trigonal barium lanthanum nickel arsenide (BaLaNi2As2) [P-3m1], (11-20)-oriented surface, 8.2 Å film | vdW-DF-C09 | mean density of states in a window of roughly ±0.2 eV centred on EF 1.012 states/eV per atom
WMo11 [Immm] | mBEEF | mean density of states in a window of roughly ±0.4 eV centred on EF 0.600 states/eV per atom
tetragonal potassium magnesium hydride (K2MgH4) [I4/mmm] | HSEsol | calculated minimum direct band gap 4.735 eV
PbClI [P4/nmm], (100) surface, 11.8 Å film | r2SCAN | average nearest-neighbor distance 3.012 Å | geometric slab thickness excluding atomic radii 11.05 Å | shortest interatomic distance 2.761 Å
trigonal Cu-Al compound CuAl5 [P-3m1], silver replacing copper (Ag(Cu)), 1 in 4 | PBEsol | substitution energy 0.18 eV
triclinic ordered Mg0.25Hg0.25Zn0.5Te0.75Se0.25 [P1] | PBEsol | polycrystalline transverse sound velocity 1.755 km s⁻¹ | Debye temperature from elastic wave velocities 190.4 K
FrRuF6 [R-3m] | r2SCAN | formation energy -2.39 eV per atom
La2IrPd [Amm2], (010) surface, 3.9 Å film | mBEEF | mean density of states in a window of roughly ±0.2 eV centred on EF 0.801 states/eV per atom
orthorhombic gallium aluminum sulfide (GaAlS3) [Pnma], (010)-oriented surface, 7.1 Å film | rev-vdW-DF2 | calculated minimum direct band gap 2.639 eV
orthorhombic niobium nitride (Nb3N) [Pnma], titanium replacing niobium (Ti(Nb)) (14-fold site), 1 in 24 | HSE06 | substitution energy -0.17 eV
trigonal sodium lithium rhodium hydride (Na2LiRhH6) [P-3m1] | GW (G0W0 from PBEsol) | calculated width of the largest electronic gap close to EF 4.644 eV | calculated electronic gap between occupied and empty levels 4.644 eV
V3Au2 [I4/mmm], (110) surface, 8.6 Å film | PBEsol | work function φ 4.77 eV
CaLaIr4AsP3 [Imm2] | PET-OMat-S (machine-learned potential) | average volume per atom 18.1 A^3/atom
tetragonal ordered AlAs0.25Sb0.75 [I-42m] | MACE-MPA-0 (machine-learned potential) | formation energy -0.23 eV per atom
monoclinic Nb-Ag-Au compound Nb4AgAu11 [Cm], far pair | r2SCAN+SOC | mean density of states in a window of roughly ±0.4 eV centred on EF 0.534 states/eV per atom
rhombohedral ordered In0.6Al0.4P0.6Sb0.4 [R3m] | HSEsol | calculated minimum direct band gap 0.231 eV
hexagonal Ir-Ni compound Ir3Ni(11-20) surface [P-6m2], 8.1 Å film | r2SCAN | surface energy per unit area 2.85 J/m2
tetragonal zirconium tungsten nitride (ZrWN) [P4/nmm], neutral nitrogen vacancy (V(N)), 24-atom cell, from the pure elements | r2SCAN | E_form 0.06 eV
tetragonal Mn-Fe-Al compound Mn2Fe5Al [I4/mmm] | MACE-MPA-0 (machine-learned potential) | G_VRH 71.91 GPa | isotropic Young's modulus in the Voigt–Reuss–Hill (VRH) scheme 184.4 GPa | stiffness matrix element C11 281.3 GPa | stiffness matrix element C12 25.22 GPa | stiffness matrix element C13 127.5 GPa | stiffness matrix element C33 154.8 GPa
tetragonal titanium niobium carbide (TiNb4C4) [I4/m], neutral niobium antisite on the titanium site (Nb(Ti)), 36-atom cell, from the pure elements | r2SCAN | E_form 0.69 eV
triclinic BaSrSI2 [P1] | PET-OMAD-S+D3(BJ) (machine-learned potential) | G_VRH 10.56 GPa | isotropic Young's modulus in the Voigt–Reuss–Hill (VRH) scheme 27.41 GPa | highest Γ-point phonon frequency of the simulation cell 210.3 cm^-1 | energy of mixing ΔE_mix (reference states: Sr2SI2 and Ba2SI2, both in space group R-3m) 6.289 meV atom⁻¹ | Poisson's ratio (Voigt–Reuss–Hill average) 0.298
orthorhombic TaW3S4Se4 [Pmm2], chlorine replacing selenium (Cl(Se)) (next to 3 W), 1 in 8 | LDA | mean density of states in a window of roughly ±0.4 eV centred on EF 0.284 states/eV per atom
CsCl-type RhIn | PBEsol+SOC | mean density of states in a window of roughly ±0.4 eV centred on EF 0.512 states/eV per atom
monoclinic Si6C5Ge [Pm], neutral carbon vacancy (V(C)) (site 4 of 5), 24-atom cell | LDA | mean density of states in a window of roughly ±0.4 eV centred on EF 0.119 states/eV per atom
rhombohedral GeCr2VSe6 [R3] | PBEsol+DMFT | largest long-lived d-shell local moment in the paramagnetic state 3.169 Bohr magnetons | largest unscreened (instantaneous) d-shell local moment 3.409 Bohr magnetons
tetragonal Zr5NbCN5 [P4/mmm], neutral nitrogen vacancy (V(N)) (next to 1 Nb and 5 Zr), 48-atom cell | r2SCAN | average outward displacement of the defect's nearest neighbors 0.030 Å | maximum host-atom displacement Δr_max 0.041 Å
kesterite copper zinc germanium sulfide | DD-r2SCANH | calculated width of the largest electronic gap close to EF 1.997 eV | calculated electronic gap between occupied and empty levels 1.997 eV; vs experimental value: band gap = 2.11 eV (10 K, optical transmission)
orthorhombic sodium tetrafluoroaluminate(110) surface [Cmcm], 3.5 Å film | HSE06 | IP 9.86 eV
chalcopyrite BeGeN2(110) surface, 8.9 Å film | r2SCAN | conduction band minimum below the vacuum level 3.72 eV
Ag6GeSO8 [I41/amd], W substituting for Ag (5-fold site), 1 in 12 | HSE06 (remark: doubtful: the run may have ended in a false, metastable or unconverged electronic or spin state) | calculated electronic gap between occupied and empty levels 0.000 eV
monoclinic barium indium tantalum oxide (BaInTaO5) [C2/c] | DD-RSH-CAM | calculated width of the largest electronic gap close to EF 5.615 eV | calculated electronic gap between occupied and empty levels 5.615 eV
trigonal Y-Rh-In-Al compound Y3RhIn2Al3 [P31m] | LDA | mean density of states in a window of roughly ±0.4 eV centred on EF 0.451 states/eV per atom